Q: What does PET-MAD-S 1.6 (machine-learned potential) give for monoclinic WHfSi<sub>4</sub> in C2/m, monoclinic?
A: The E<sub>f</sub> is -0.3 eV per atom.

Q: What does PET-OMAD-S (machine-learned potential) give for CsCl-type AlSc?
A: The volume is 19 Å³/atom.

As measured, unstrained In2O3 (Ia-3) has an electron mass of 0.3 m_e (density-of-states).
Task: estimate the DFT-PBEsol result for monoclinic In<sub>2</sub>O<sub>3</sub> in C2/m, monoclinic (-1% biaxial strain parallel to (100)).
Answer: CBM effective mass 0.15 m0

Task: estimate the GFN1-xTB (tight binding) result for hexagonal ordered W<sub>0.25</sub>Mo<sub>0.75</sub>S<sub>2</sub> in P-6m2, hexagonal (remark: doubtful: it relaxed to a cell whose proportions differ from the given one's by over 8%).
Answer: CBM effective mass 0.90 m0

Q: What does PET-OMat-S (machine-learned potential) give for InCuNiSn in Pmm2?
A: The min. optical phonon freq. at Γ (imag. as negative) is 34.98 cm^-1.

Task: estimate the EAM (force field) result for Cu3Al5 in Pm (-1% uniaxial strain along [100]).
Answer: volume 15 Å³/atom

As measured, Fe (Fm-3m) has a volume of 11.58 Å³/atom (diffraction).
Task: estimate the SevenNet-0 (machine-learned potential) result for Fe in Fm-3m.
Answer: volume 11 Å³/atom

Q: What does DFT-PBEsol give for tetragonal RuSrBaO<sub>4</sub> in I4mm, tetragonal (-4.5% biaxial strain parallel to (001))?
A: The density of states within about 0.2 eV of the Fermi energy is 0.376 states/eV per atom, the energy relative to the unstrained structure is 70.73 meV per atom and the mean in-plane stress σ<sub>∥</sub> (positive = tensile) is -20.18 GPa.

Q: What does SevenNet-l3i5 (machine-learned potential) give for orthorhombic Fe<sub>2</sub>WB<sub>3</sub> in Amm2, orthorhombic?
A: The incompressibility is 266 GPa.

Q: What does DFT (LDA) give for cubic Au<sub>3</sub>Y in Pm-3m, cubic?
A: The min. optical phonon freq. at Γ (imag. as negative) is 63.56 cm^-1.

Task: estimate the DFT-PBEsol result for hexagonal Cu<sub>5</sub>Ca in P6/mmm, hexagonal.
Answer: volume 15 Å³/atom

Task: estimate the PBE+SOC result for TaMo3Te8 in P-6m2 (remark: doubtful).
Answer: density of states within about 0.4 eV of the Fermi energy 0.252 states/eV per atom

Measurements on unstrained Y2O3 (Ia-3) find a highest zone-centre phonon of 592 cm⁻¹ (powder, Raman).
Q: What does DFT-PBEsol give for trigonal Y<sub>2</sub>O<sub>3</sub> in P-3m1, trigonal (using the La<sub>2</sub>O<sub>3</sub> cell parameters) (remark: without LO-TO splitting)?
A: The highest phonon wavenumber at q = 0 (without LO–TO splitting) is 419 cm^-1.

Experiment gives Cr2MnO4 (Fd-3m) a volume of 10.72 Å³/atom (diffraction).
Q: What does DFT (LDA) give for tetragonal Cr<sub>2</sub>MnO<sub>4</sub> in I4<sub>1</sub>md, tetragonal?
A: The volume is 10 Å³/atom.

Task: estimate the DFT-PBEsol result for monoclinic ordered PtNi<sub>3</sub>Ge<sub>0.5</sub>Si<sub>3.5</sub> in Pm, monoclinic ((001)-plane biaxial strain: -3%, cell clamped out of plane).
Answer: density of states within about 0.4 eV of the Fermi energy 0.303 states/eV per atom

Task: estimate the DFT (LDA) result for cubic Ga<sub>2</sub>Ca in Fd-3m, cubic.
Answer: volume 19 Å³/atom

Q: What does DFT-r2SCAN give for Si3C in P-4m2?
A: The density of states within about 0.2 eV of the Fermi energy is 0.075 states/eV per atom, the shear modulus (VRH average) is 96.25 GPa, the E<sub>VRH</sub> is 232.5 GPa, the elastic stiffness constant C<sub>11</sub> is 231.7 GPa, the elastic stiffness constant C<sub>12</sub> is 71.02 GPa and the elastic stiffness constant C<sub>13</sub> is 82.34 GPa.

Task: estimate the PBE+D3(BJ) result for monoclinic ReMoS<sub>2</sub>Se<sub>2</sub> in Cm, monoclinic.
Answer: E<sub>f</sub> -0.6 eV per atom

Q: What does DFT-PBE give for Hf2ZrGeO8 in C222?
A: The volume is 13 Å³/atom.

Q: What does PBE+D3(BJ) give for hexagonal WNbS<sub>4</sub> in P-6m2, hexagonal (-0.5% biaxial strain parallel to (0001)) (remark: without LO-TO splitting)?
A: The highest phonon wavenumber at q = 0 (without LO–TO splitting) is 423 cm^-1.

Q: What does MACE-MPA-0 (machine-learned potential) give for hexagonal SnLiSr in P6<sub>3</sub>/mmc, hexagonal (remark: without LO-TO splitting)?
A: The highest phonon wavenumber at q = 0 (without LO–TO splitting) is 279 cm^-1.

Task: estimate the DFT-r2SCAN result for Heusler SnFe<sub>2</sub>Ti in Fm-3m, cubic.
Answer: calculated bandgap 0.4 eV

Task: estimate the PET-OMat-S (machine-learned potential) result for tetrataenite (FeNi) (relaxed from Cmmm).
Answer: relative energy vs. the P4/mmm polymorph -0.10 meV per atom

Task: estimate the DFT-PBEsol result for Ga4Al2P5As in Pmm2 (at 3 GPa).
Answer: calculated bandgap 1.3 eV

Task: estimate the DFT-HSE06 result for a sheet of ordered InSe<sub>0.5</sub>S<sub>0.5</sub> (remark: doubtful).
Answer: conduction band minimum below the vacuum level 4.1 eV

Task: estimate the HSE06@PBE result for rhombohedral RuLaSrBaO<sub>6</sub> in R3, rhombohedral.
Answer: calculated bandgap 2.3 eV

Experiment gives unstrained CuSr2O3 (Immm) a volume of 14.54 Å³/atom (diffraction).
Task: estimate the DFT-PBE result for orthorhombic CuSr<sub>2</sub>O<sub>3</sub> in Immm, orthorhombic (-2.4% biaxial strain parallel to (001)).
Answer: volume 14 Å³/atom

Q: What does DFT-r2SCAN give for tetragonal SnP in I4mm, tetragonal?
A: The density of states within about 0.2 eV of the Fermi energy is 0.234 states/eV per atom and the average Fermi velocity is 14.28 10⁵ m/s.

Measurements on unstrained KF (rocksalt, Fm-3m) find a band gap of 10.9 eV (80 K, direct, Γ15(3/2)-Γ1 interband threshold, optical absorption).
Q: What does GW (G0W0@LDA) give for cubic KF in Fm-3m, cubic (ε = +1.5% along [111], all other strain components zero)?
A: The calculated E<sub>g</sub> (direct) is 10.09 eV.

Task: estimate the DFT-PBE result for trigonal AlB<sub>2</sub>N<sub>2</sub>P in P3m1, trigonal.
Answer: shear sound speed (polycrystalline) 6.396 km/s and θ<sub>D</sub>^el 995.1 K

Q: What does DFT-PBEsol give for orthorhombic Al<sub>2</sub>ScInSb<sub>4</sub> in Pmm2, orthorhombic?
A: The E<sub>f</sub> is -0.1 eV per atom.

Task: estimate the DFT-PBE result for Y2ScAlO6 in P4/mmm.
Answer: CBM effective mass 0.50 m0